Computed values

Calculations on trigonal PmSmF6 [P321] with r2SCAN yield an energy of formation of -4.48 eV per atom.
With r2SCAN, we obtain for orthorhombic Mo2BC [Cmcm] an energy of formation of -0.28 eV per atom.
With r2SCAN+rVV10, we obtain for CsScS2 [R-3m] an energy of formation of -2.01 eV per atom.
With r2SCAN, we obtain for rhombohedral Sc2Hf4Ta2C7O [R-3m] (non-spin-polarized) an energy of formation of -1.29 eV per atom.
With r2SCAN, we obtain for hexagonal ScHBr2 [P63/mmc] an energy of formation of -1.51 eV per atom.
Calculations on orthorhombic NaMgPO4 [Pnma] with r2SCAN yield an energy of formation of -2.70 eV per atom.
With r2SCAN, we obtain for CaYGe3 [Pmmn] an energy of formation of -0.67 eV per atom.
Calculations on AgCuGaBS4 [Pc] with r2SCAN+rVV10 yield an energy of formation of -0.53 eV per atom.
With r2SCAN, we obtain for AgAl3As2S2 [P-4m2] an energy of formation of -0.73 eV per atom.
With r2SCAN, we obtain for NaYMnWO6 [P-1] an energy of formation of -2.66 eV per atom.
With r2SCAN+rVV10, we obtain for HgTe4 [P3121] an energy of formation of -0.06 eV per atom.
Calculations on Zr2TiN4 [P2/m] with r2SCAN yield an energy of formation of -1.46 eV per atom.
With r2SCAN, we obtain for tetragonal Ti3TaN4 [I4/mmm] an energy of formation of -1.74 eV per atom.
Calculations on AgNb2Se4 [Cm] with r2SCAN yield an energy of formation of -0.84 eV per atom.
With r2SCAN+U, we obtain for monoclinic K3WO5 [C2/c] an energy of formation of -1.99 eV per atom.
With r2SCAN+U, we obtain for PbCu3O4 [Pm-3n] an energy of formation of -0.75 eV per atom.
Calculations on rhombohedral BiSc3S6 [R3] with r2SCAN yield an energy of formation of -1.71 eV per atom.
Calculations on tetragonal Ti7Ta5Pd16 [P4mm] with r2SCAN yield an energy of formation of -0.53 eV per atom.
With r2SCAN+rVV10, we obtain for Sb7Te [P3m1] an energy of formation of 0.09 eV per atom.
Calculations on K2Mo3O10 [C2/c] with r2SCAN0 yield an energy of formation of -2.13 eV per atom.
Calculations on monoclinic Ta3MoS8 [Cm] with r2SCAN+rVV10 yield an energy of formation of -1.16 eV per atom.
With r2SCAN+D4, we obtain for Bi2Se2S [Pnma] an energy of formation of -0.43 eV per atom.
Calculations on monoclinic Zn2InGa2As3Te2 [C2] with r2SCAN+rVV10 yield an energy of formation of -0.42 eV per atom.
With r2SCAN, we obtain for cubic RaBaTi2Si3O12 [P213] an energy of formation of -3.23 eV per atom.
Calculations on monoclinic B2SeS [Cm] with HSE06+D3 yield an energy of formation of -0.37 eV per atom.
With r2SCAN, we obtain for trigonal Cs2TeO3 [P321] an energy of formation of -1.61 eV per atom.
Experimentally, CoPt (P4/mmm) has a formation enthalpy of -25 kJ/mol, or -0.13 eV/atom (thermochemical compilation). With r2SCAN, we obtain for monoclinic CoPt [C2/m] an energy of formation of -0.08 eV per atom.
Calculations on monoclinic CsSc9Te12 [Cm] with r2SCAN+rVV10 yield an energy of formation of -1.42 eV per atom.
With r2SCAN, we obtain for tetragonal Ag4In3 [I4/mmm] an energy of formation of -0.01 eV per atom.
Calculations on monoclinic Bi2Mo5O18 [C2] with r2SCAN+rVV10 yield an energy of formation of -1.92 eV per atom.
Calculations on CuHf2Ge2Se6 [Pmn21] with r2SCAN+D4 yield an energy of formation of -0.80 eV per atom.
Calculations on TiMoGa2Ge2 [P-1] with r2SCAN yield an energy of formation of -0.27 eV per atom.